DFT results

formula	space group	system	measured	theory	remark	result
rock-salt ZrN	Fm-3m	-1.6% biaxial strain in the (110) plane	unstrained ZrN (Fm-3m): volume = 11.99 Å³/atom (diffraction)	DFT-PBEsol	-	volume 11.6 Å³ per atom
Al2AgO3I	Cm	-	-	DFT-PBEsol	-	formation energy from the elements -1.88 eV per atom
AlInMn	P42/mmc	-	-	DFT (r2SCAN)	not the ground state; doubtful	lowest optical phonon frequency at Γ (imaginary shown as negative) 48.18 cm⁻¹
AlBAs2	P-4m2	-0.75% biaxial strain in the (001) plane	-	hybrid DFT (HSE06)	-	out-of-plane strain ε_⊥ for the (001) orientation 0.480 %
Zn3MgSe3Te	P3m1	-	-	mBJ	-	average electron effective mass 0.21 m_e
IrZrGe	P-62m	-	IrZrGe (Pnma): band gap = 0 eV (a metal, no gap)	hybrid DFT (HSE06)	-	calculated E_gap 0.00 eV
HP3-silicon(IV) sulfide	-	-	volume = 21.34 Å³/atom (diffraction)	DFT (r2SCAN)	-	volume 22.3 Å³ per atom
SnCoLa3	Pm-3m	-0.8% (111) biaxial strain	-	OFR2	-	calculated E_gap 0.00 eV
Sn8Pt3Ir	Pm-3m	-	-	DFT-PBEsol	-	bulk modulus B 113 GPa
MoZrSe3Te	P3m1	-	-	HISS	-	calculated E_gap 0.00 eV
LiTeO3F	C2/m	-	-	SevenNet-l3i5+D3(BJ) (machine-learned potential)	doubtful: it relaxed to a cell whose proportions differ from the given one's by over 8%	volume 14.2 Å³ per atom
Ga3Al3B2P8	R3m	-	-	DFT-PBEsol	-	polycrystalline transverse sound velocity 4.140 km/s; θ_D from the mean sound velocity 522.0 K
chalcopyrite CuBSe2	-	-	-	r2SCAN+D3(BJ)	-	volume 16.6 Å³ per atom
AgYSe2	C2/m	+0.5% (010) biaxial strain	-	DFT-PBEsol	-	volume 25.0 Å³ per atom
GaMnV	I4mm	uniaxially strained by +1.5% along [001], zero transverse strain	-	PET-OMat-S (machine-learned potential)	-	lowest optical phonon frequency at Γ (imaginary shown as negative) 175.7 cm⁻¹
sodium indate	R3m	-	-	optB86b-vdW	-	volume 12.9 Å³ per atom